Simulation summary

AgZnGaTe3 (C2221, No. 20)
functional: r²SCAN+rVV10, averaged at 300 K
mean hole mass: 0.51 mₑ

CoTe2 (C2/m, No. 12)
functional: r²SCAN+rVV10
net magnetic moment: 0.00 μB/atom

ScSbO3 (R-3, No. 148)
functional: DFT (r2SCAN)
formation energy: -2.60 eV/atom

SrZn2N2 (P-3m1, No. 164)
functional: hybrid DFT (HSE06)
computed band gap: 1.65 eV
expt.: band gap 1.6 eV (powder)